Computed values

| compound | space group | case | functional | remark | result | expt. |
|---|---|---|---|---|---|---|
| Ti₃Ir₂NiGa₃ (101̄0) | P6̄2m | slab thickness = 6.1 Å | r2SCAN meta-GGA | - | calculated band gap 0.00 eV | - |
| Ru4CoAl5 | P4/mmm | (110) surface, 8.3 Å film | GGA-PBEsol | - | density of states within about 0.2 eV of the Fermi level 0.994 states/eV per atom | - |
| La₇Ir₃ | P6₃mc | neutral Ir-on-La antisite (site 3 of 3), 40-site supercell | HSE06 hybrid DFT | - | density of states within about 0.4 eV of the Fermi level 0.795 states/eV per atom | - |
| SrCa₃Ge₂S₈ | C2 | - | r2SCAN0 | doubtful: it includes the strain energy of another functional's geometry | energy of mixing from Ca2GeS4 and Sr2GeS4 in the Fddd structure 2.622 meV/atom | - |
| ZrPd₂Al₅ | - | slab model of the (100) surface, slab thickness of about 10 Å, indexed in the ordered cell, Al atoms nearest the surface replaced with In | HISS | - | calculated band gap 0.00 eV | - |
| MgAl₂Se₄ | P4̄2m | P substituting for Se, substituted fraction x = 1/16 | HSE06 hybrid DFT | - | lattice constant a 5.447 Å; lattice constant c 5.991 Å; mean distance from the doped site to its 3 nearest neighbours 2.410 Å; change in volume per atom 0.099 % | - |
| Y4N2Te3 | C2/m | - | HSEsol | - | calculated band gap 1.53 eV | - |
| NiAu₇ | Fm3̄m | - | HSE06 hybrid DFT | doubtful: the average over energy may be far from the value at the Fermi level itself, and can even change the other way | density of states within about 0.4 eV of the Fermi level 0.283 states/eV per atom | - |
| Co₂Ag₂Cu₃ | C2/m | - | r2SCAN-L | - | calculated band gap 0.00 eV | - |
| post-perovskite MgGeO₃ | Cmcm | - | SCAN | - | calculated band gap 3.61 eV | MgGeO3 (Pbca): optical gap 5.68 eV (polycrystal, 295 K, diffuse reflectance) |
| PdPt₂Sb₂ | R3̄m | In substituting for Sb, substituted fraction x = 1/14 | HISS | - | density of states within about 0.4 eV of the Fermi level 0.292 states/eV per atom | - |
| α-Sr₂VO₄ (100) | I4/mmm | slab thickness = 7.6 Å | HSE06 hybrid DFT | - | net magnetic moment 0.14 μB per atom | - |
| Ni₂AgAl₃ | P3m1 | Co substituting for Ni (6-fold site), substituted fraction x = 1/8 | HSE06 hybrid DFT | - | substitution energy 0.96 eV | - |
| Rh₃Zn₂Sb (112̄0) | P3̄m1 | slab thickness = 6.5 Å | GGA-PBEsol | - | work function 4.83 eV | - |
| Ga₂AlInP₃As | Cm | - | WC | doubtful: it includes the strain energy of another functional's geometry | energy of mixing from Ga2Al2P3As and Ga2In2P3As in the Cmm2 structure 4.790 meV/atom | - |
| BaTiO3 | Amm2 | Na substituting for Ti, 1 in 8 | r2SCAN meta-GGA | - | lattice constant a 4.026 Å; lattice constant b 5.753 Å; lattice constant c 5.785 Å; mean distance from the doped site to its 6 nearest neighbours 2.242 Å; change in volume per atom 2.878 % | - |